Calculated properties

Q: What does PBE+U give for Sb substituting for Sn (8-fold site) in Co3Sn2S2 in R-3m (25% Sb)?
A: The net magnetic moment of the simulation cell (spin only) is 7.03 μ_B and the maximum local spin moment is 1.571 μ_B.

Task: estimate the DFT-LDA result for a neutral potassium vacancy in B1 Be2 F2 K1 O3 in R32, no. 155 (36-atom cell, μi = μi(pure element)) (remark: doubtful: it includes the strain energy of another functional's geometry).
Answer: ΔEf 6.77 eV

Task: estimate the LAK result for C2 N1 Nb3 Ta3 in P3, no. 143.
Answer: DOS within ~0.4 eV of EF 0.321 states/eV per atom

Task: estimate the DFT (PBEsol) result for Li2S (lithium sulphide) in I4/mmm, no. 139 (-1% biaxial strain in the (001) plane).
Answer: unit-cell parameter a 3.959 Å and lattice parameter c 5.740 Å

Task: estimate the DFT (PBE) result for C1 In2 Te1 in R3m, no. 160.
Answer: bulk elastic modulus 45 GPa

Q: What does DFT-LDA give for a (001)-oriented surface of scheelite lanthanum niobate (14.7-Å-thick slab)?
A: The E_vac − E_VBM is 7.23 eV.

Q: What does PBE+D3(BJ) give for β-GaSe in P63/mmc?
A: The V/N is 24.4 A^3/atom.
In the lab, it shows a volume of 24.24 Å³/atom (diffraction).

Task: estimate the rev-vdW-DF2 result for Cu1 O2 Sn1 in P4mm, no. 99.
Answer: average band velocity magnitude at EF 3.659 10⁵ m/s

Q: What does rSCAN give for barium on the strontium site in tetragonal strontium disilicide (on 1 of 10 sublattice sites)?
A: The DOS within ~0.4 eV of EF is 0.290 states/eV per atom.

Task: estimate the PET-OMat-S (machine-learned potential) result for PtNiGeSi in P21/m (remark: without LO-TO splitting).
Answer: highest optical phonon frequency at Γ 347 cm-1

Q: What does DFT (PBE) give for neutral tellurium on the germanium site in Bi1 Ge1 Te2 in R-3m, no. 166 (28-atom host supercell) (remark: doubtful)?
A: The DOS within ~0.4 eV of EF is 0.505 states/eV per atom.

Q: What does DFT-LDA give for a neutral germanium vacancy (site 5 of 6) in Ge6 Si5 Sn1 in P3m1, no. 156 (48-atom cell, μi = μi(pure element)) (remark: doubtful: it includes the strain energy of another functional's geometry)?
A: The ΔEf is 1.10 eV.

Task: estimate the r²SCAN+rVV10 result for a (100)-oriented surface of anti-Ruddlesden–Popper Ca4As2O (4.5-Å-thick slab).
Answer: E_vac − E_VBM 3.31 eV

Task: estimate the DFT (PBEsol) result for NaI (sodium iodide) in F-43m, no. 216.
Answer: V/N 44.0 A^3/atom
Measurements on NaI (Fm-3m) find a volume of 33.90 Å³/atom (diffraction).

Q: What does r2SCAN meta-GGA give for Ge2 O6 Ti1 in C2, no. 5?
A: The electron band mass is 1.65 m_0.

Q: What does DFT (PBE) give for a (100)-oriented surface of Hf1 N6 Ti5 in C2/m, no. 12 (19.4-Å-thick slab)?
A: The DOS within ~0.2 eV of EF is 0.448 states/eV per atom.

Q: What does DFT (PBEsol) give for pyrochlore Lu2Zr2O7?
A: The bulk elastic modulus is 179 GPa.

Q: What does PBE+D3 give for ordered Sn0.5Si0.5O2 in Cmmm, no. 65?
A: The calculated widest gap in the density of states around EF is 1.932 eV and the calculated highest occupied to lowest unoccupied eigenvalue gap is 1.932 eV.

Task: estimate the DFT (PBEsol) result for Al1 As3 Ga1 In1 in Imm2, no. 44.
Answer: V/N 24.6 A^3/atom

Q: What does DFT (PBEsol) give for the (11-20) surface of Mn2SeTe in R3m (4.2 Å film) (remark: not the ground state; doubtful)?
A: The DOS within ~0.2 eV of EF is 0.294 states/eV per atom and the spin polarization near EF is -53.95 %.

Task: estimate the DFT (PBE) result for B6 Co1 Mo6 Ni1 in C2/m, no. 12.
Answer: DOS within ~0.4 eV of EF 0.410 states/eV per atom

Q: What does PBE+D3(BJ) give for Al2 As1 B2 N2 P1 in Pmm2, no. 25?
A: The excess enthalpy over a mechanical mixture of P-6m2 AlBNAs and P-6m2 AlBNP is -5.168 meV atom⁻¹.

Task: estimate the rVV10 result for a sheet of FePTe3 in C2/m (2 layers) (remark: doubtful).
Answer: E_vac − EF 4.82 eV

Task: estimate the DFT (PBEsol) result for a two-dimensional crystal of HfS3 (hafnium trisulfide).
Answer: unit-cell parameter a 3.569 Å, cell parameter along the b axis 5.031 Å and thickness between the outermost atoms 5.843 Å

Q: What does optB88-vdW give for K4SeTe in R-3m?
A: The calculated widest gap in the density of states around EF is 1.966 eV and the calculated highest occupied to lowest unoccupied eigenvalue gap is 1.966 eV.

Task: estimate the DFT (PBEsol) result for a neutral titanium vacancy in ordered Zr0.5Ti0.5O2 in P2/c, no. 13 (36-atom host supercell).
Answer: mean outward displacement of first-shell atoms from the defect site 0.210 Å and maximum host-atom displacement 0.631 Å

Task: estimate the WC result for Br1 Cl2 Cs1 Pb1 in P4/mmm, no. 123 (remark: doubtful: it includes the strain energy of another functional's geometry).
Answer: excess enthalpy over a mechanical mixture of Pm-3m CsPbBr3 and Pm-3m CsPbCl3 2.362 meV atom⁻¹

Q: What does DFT (PBEsol) give for a (010)-oriented surface of N2 O1 Si1 Ti1 in Cc, no. 9 (5.8-Å-thick slab)?
A: The average nearest-neighbor distance ⟨dNN⟩ is 1.688 Å, the film thickness t from the outermost nuclear positions is 5.479 Å and the minimum distance between any two atoms is 1.612 Å.

Task: estimate the HSE06@PBE result for a two-dimensional crystal of ordered AsSbSe0.5Te2S0.5 (remark: doubtful).
Answer: E_vac − E_VBM 5.51 eV

Q: What does DFT (PBEsol) give for a (11-20)-oriented surface of Pb2 Se3 Sn1 in P-3m1, no. 164 (8.6-Å-thick slab)?
A: The E_vac − E_VBM is 4.47 eV.

Q: What does DFT-LDA give for Co6 Ge2 Si4 Zr1 in P3m1, no. 156?
A: The V/N is 11.8 A^3/atom.

Task: estimate the vdW-DF result for ordered Mn2RuSi0.25Ge0.75 in P-43m, no. 215 (remark: doubtful: the average over energy may be far from the value at the Fermi level itself, and can even change the other way).
Answer: spin polarization near EF 79.27 %